Calculations on LaYScAlO6 [P21, No. 4] with DFT-r2SCAN yield a calculated minimum direct energy gap of 5.02 eV.
Calculations on PbHg4CdZn3Sn3O16 [P2, No. 3] with DFT-HSE06 yield a calculated minimum direct energy gap of 1.34 eV and a calculated band gap including spin-orbit coupling of 1.33 eV.
Calculations on Tl2Ge2O7 [Imma, No. 74] with DFT-HSE06 yield a calculated minimum direct energy gap of 1.14 eV and a calculated band gap including spin-orbit coupling of 1.14 eV.
Calculations on Sr2InSbO6 [P21/c] with DFT-r2SCAN yield a calculated minimum direct energy gap of 2.70 eV. As measured, it has an optical gap of 4.0 eV (roughly, leaving aside a weak absorption at lower energies, at room temperature, by diffuse reflectance, on a powder).